Simulation summary

r²SCAN gives Cr3B4 [Immm] a formation energy of -0.38 eV per atom. In the lab, it shows a formation enthalpy of -281.2 kJ/mol (orthorhombic, 298 K). HSEsol gives VCl3 [R-3] a calculated minimum direct band gap of 2.42 eV. When VCl3 (R-3) is measured, the band gap is 2.08 eV (film, 1 layer, 4.3 K, scanning tunnelling spectroscopy).